Simulation summary

Calculations on Mg-Ta co-doped wurtzite AlN with 25% Mg and 12.5% Ta on the cation sites ((0001) film, equibiaxial strain +1%, one SQS realization, cell contents Al30Mg12Ta6N48) with DFT-PBEsol (remark: not checked against measurements) yield a basal-plane static dielectric constant at fixed strain of 9.62 and a static dielectric constant along c at fixed strain of 12.70.
Calculations on interstitial H in amorphous InGaZnO4 of low density (4.75 g/cm³) (168-atom sample no. 3, Fermi level at the conduction band minimum, against ½H2) with HSE06 (relaxed in HSE06) (remark: a learned potential made the glass; not checked against measurements) yield a defect formation energy at the lowest-energy site, q = +1 of -1.03 eV and a formation energy at the energetically preferred site for net charge -1, taking only the hydride form for the -1 state of 0.02 eV.
Calculations on an ordered monolayer of C6H6O (R-OH → RO* + H*, R = phenyl, H* on a surface anion) on clean Cu2O(111) surface with optB88-vdW on rev-vdW-DF2 geometries (remark: this kind of calculation missed its lab check; a non-stoichiometric surface may be more stable; at one density or more, not every molecule is bonded to the surface; at one density or more, protons moved, so the layer isn't quite the equation's product; at one density or more, includes a rearrangement of the surface) yield a packing density with the lower energy per molecule (3.23 vs. 4.84) of 3.23 molecules/nm².
Calculations on the initial uptake of MoCl5 after the inhibitor p-toluidine (100 Pa; a full layer wherever it stays) on bare Mo(110) versus amorphous Si3N4 with 4.3 NH2 and 4.3 NH per nm² (precursor at 10 Pa) with transition-state theory on r2SCAN+rVV10 (no better than guessing on published processes) (remark: this method missed its lab check on sticking probabilities; first steps on ideal surfaces, not a film's selectivity; one patch of a glass that a learned potential made; the slab has a lower form; this approach missed its lab check on selectivity; uptake on Mo(110) may be too high; uptake on Si3N4 may be too high) yield a log10 of the uptake rate ratio of Mo(110) to Si3N4 at 250 °C of 0.0, a log10 of the uptake rate ratio of Mo(110) to Si3N4 at 400 °C of 0.1 and a log10 of the uptake rate ratio of Mo(110) to Si3N4 at 550 °C of 0.5.
In experiments on SnAgSc (P-62m), a = 7.082, c = 4.339 Å (X-ray diffraction). Calculations on SnAgSc (P-62m, no. 189) with DFT (r2SCAN) yield a unit-cell edge length a of 7.156 Å and a c of 4.325 Å.
With rev-vdW-DF2, we obtain for the bond scission of adsorbed NH2N that gives NH2* and N* on iridium (111) a length of the breaking N-N bond at the TS of 2.06 Å, a modulus of the imaginary harmonic frequency of the transition structure on a rigid slab of 352 cm-1, a net adsorbate charge at the transition state from Bader analysis of -0.62 e and a zero-point energy correction to the forward activation energy of -0.07 eV.
With DFT (r2SCAN), we obtain for a Mn-for-Zn substitution (MnZn) in wurtzite zinc monoxide (P6_3mc, no. 186) a r_min(Mn–O), charge state q = 0 of 2.03 Å and a distance of the Mn atom from the lattice site, charge 0 of 0.01 Å.
With DFT (r2SCAN), we obtain for a silicon dangling bond backed by one atom each of germanium, oxygen and silicon with added hydrogen close to where HfO2/SiO2 meets Si0.75Ge0.25(001) strained to silicon (0.6 Å from interface 1 into the Si0.75Ge0.25, whose upper (001) face abuts SiO2) (remark: one site in one model; shallow levels aren't counted; a lower structure may be missing) a charge state stable throughout the band gap of Si0.75Ge0.25 of 0.00 e.
Calculations on CH2CH(CH)O adsorbed on the Pt (111) facet with rev-vdW-DF2 (remark: some starts fell apart, so it may be short-lived) yield a nearest surface Pt distance from adsorbate C of 2.02 Å, a nearest surface Pt distance from adsorbate O of 1.99 Å, a maximum C–H bond distance in the adsorbate of 1.11 Å, a longest C–C bond in the adsorbed species of 1.55 Å and a C-O bond length of the adsorbed species of 1.40 Å.
Calculations on the gas-phase reaction Zr(GeH3)Cl3 → ZrCl3 + GeH3 with ωB97M-V//PBE0-D3(BJ) (remark: not checked against measurements) yield a bond dissociation enthalpy at 298 K of 218.1 kJ/mol, a Gibbs free energy change of the reaction at 298 K and 1 bar of 172 kJ/mol, a Gibbs free energy change of the reaction at 500 K and 1 bar of 139 kJ/mol and a Gibbs free energy change of the reaction at 700 K and 1 bar of 107 kJ/mol.
Calculations on gaseous SiBr3 (name: tribromosilyl radical) with ωB97X-D3(BJ) yield a ZPE correction of 0.106 eV.
With DFT-PBEsol, we obtain for polar Pca2₁ HfO2 containing Y on 12.5% of cation sites together with compensating O-site vacancies on 3.12% of O sites (mechanically free, single SQS configuration Hf28Y4O62, uniform polarization flip, spacer layers turn polar and polar layers turn into spacers) (remark: not checked against measurements) a ΔE_sw (switching barrier) of 46.2 meV per formula unit, an energy difference between the reversed and initial states at fixed dopant positions of 40.5 meV per formula unit and a half of the polarisation reversal 2P_s along the c-axis of 42.3 μC/cm².
With r2SCAN on r2SCAN+rVV10 geometries, we obtain for a surface Ru atom (bonded to 6 Al and 4 Ru, and to C and Al of the adsorbate; 0.2 Å above the adsorbate-free surface's top heavy atom) beside intact adsorbed AlMe2(OiPr) on clean RuAl(110) (areal coverage of 1.00 per square nanometer) (remark: at best metastable, as a reacted form is lower) a ground-state Bader charge of Ru of -1.78 e and a Bader charge on core-ionised Ru, counting the hole's positive charge of -1.62 e.
Calculations on an orthorhombic (Pca2_1) HfO2(001) ferroelectric capacitor with Zr-terminated ZrN(111) electrodes at zero bias (NaCl-type ZrN strained onto a film of 8 cation planes, sharp-interface monodomain model, polarization relative to the cubic CaF₂-type structure) with TASK on r2SCAN+rVV10 geometries (remark: the same calculation in HSE06 missed its lab check; the electrode is strained by up to 6.9%) yield an electron Schottky barrier height with polarization pointing away from the interface of 1.50 eV, an n-type Schottky barrier with polarisation pointing towards the interface of 0.83 eV, a p-type SBH (polarization away from the interface) of 4.30 eV and a hole barrier height for polarization directed toward the interface of 4.98 eV.
Calculations on P21/c HfO2 with 6.25% of the cations replaced by Sr, charge-balanced by O vacancies at 3.12% site concentration (fully relaxed, single Hf30Sr2O62 SQS) with DFT (LDA) (remark: not checked against measurements) yield a minimum pseudocubic lattice parameter of 5.083 Å, an intermediate axis length of the pseudocubic unit cell of 5.149 Å and a longest edge of the pseudocubic cell of 5.252 Å.
Calculations on the reaction OH(surface) + 1/2 Cl2(g) → Cl(surface) + 1/2 O2(g) + 1/2 H2(g) on α-cristobalite SiO2(101) with 4.9 single silanols per nm², after replacing 1.2 OH per nm² by Cl (1.63 nm² cell) with r2SCAN+rVV10 (remark: not checked against measurements) yield a coverage-averaged reaction energy, 0 → this coverage of 1.71 eV.